DFT results

With r²SCAN + SOC, we obtain for Mn2TiGe (space group Fm-3m, cubic) a spin magnetisation of 1.01 T.
Calculations on Mn3Ni5 (space group Cmmm, orthorhombic) with r²SCAN + SOC yield a spin magnetisation of 0.75 T.
With r²SCAN + SOC, we obtain for YMnCo4 (space group F-43m, cubic) a spin magnetisation of 1.38 T.
In experiments on Fe2NiSi (inverse Heusler, Hg2CuTi type, F-43m), the saturation moment per atom is 1.025 μB (SQUID magnetometry). With r²SCAN + SOC, we obtain for Fe2NiSi (space group I4/mmm, tetragonal) a spin magnetisation of 1.34 T.
Calculations on Ti4NbCo (space group P4/mmm, tetragonal) with r²SCAN + SOC yield a spin magnetisation of 0.05 T.
With r²SCAN + SOC, we obtain for Cr2MnCo (space group Pmmm, orthorhombic) a spin magnetisation of 0.96 T.
With r²SCAN + SOC, we obtain for ScNi4Ir (space group F-43m, cubic) a spin magnetisation of 0.37 T.
With r²SCAN + SOC, we obtain for AgNi5Se8 (space group F-43m) a spin magnetisation of 0.06 T.
As measured, FeNi3 (fcc) has a saturation magnetisation of 1.265 T (300 K). With r²SCAN + SOC, we obtain for FeNi3 (space group Cmmm) a spin magnetisation of 1.38 T.
Calculations on MoMnRhGe (space group F-43m, cubic) with r²SCAN + SOC yield a spin magnetisation of 0.44 T.
Experiment gives GaV4Se8 (rhombohedral distorted lacunar spinel, R3m) a saturation moment per atom of 0.06538 μB (1.8 K, SQUID magnetometry). Calculations on lacunar spinel GaV4Se8 (space group F-43m, cubic) with r²SCAN + SOC yield a spin magnetisation of 0.22 T.
With r²SCAN + SOC, we obtain for CrIrAl2 (space group Fm-3m, cubic) a spin magnetisation of 0.69 T.
Calculations on NbFeRu2 (space group Fm-3m) with r²SCAN + SOC yield a spin magnetisation of 0.96 T.
With r²SCAN + SOC, we obtain for Eu2Si5N8 (space group Pmn21) a spin magnetisation of 0.90 T.
Calculations on Ni2CoGe (space group I4/mmm, tetragonal) with r²SCAN + SOC yield a spin magnetisation of 0.52 T.
Calculations on CuCr4SnSe8 (space group F-43m, cubic) with r²SCAN + SOC yield a spin magnetisation of 0.46 T.
With r²SCAN + SOC, we obtain for Co21B6Sb2 (space group Fm-3m) a spin magnetisation of 1.00 T.
Calculations on V8Fe (space group I4/mmm, tetragonal) with r²SCAN + SOC yield a spin magnetisation of 0.20 T.
Calculations on Co5Ga4Ge (space group P4/mmm, tetragonal) with r²SCAN + SOC yield a spin magnetisation of 0.11 T.
Calculations on V3Cr2Fe (space group P4/mmm, tetragonal) with r²SCAN + SOC yield a spin magnetisation of 0.17 T.
With r²SCAN + SOC, we obtain for Mn2AuSe4 (space group Fd-3m, cubic) a spin magnetisation of 0.53 T.
Calculations on ScCrZn4 (space group F-43m) with r²SCAN + SOC yield a spin magnetisation of 0.38 T.
Calculations on CrMnIrGa (space group F-43m, cubic) with r²SCAN + SOC yield a spin magnetisation of 0.22 T.
With r²SCAN + SOC, we obtain for Ni2IrGa (space group F-43m, cubic) a spin magnetisation of 0.33 T.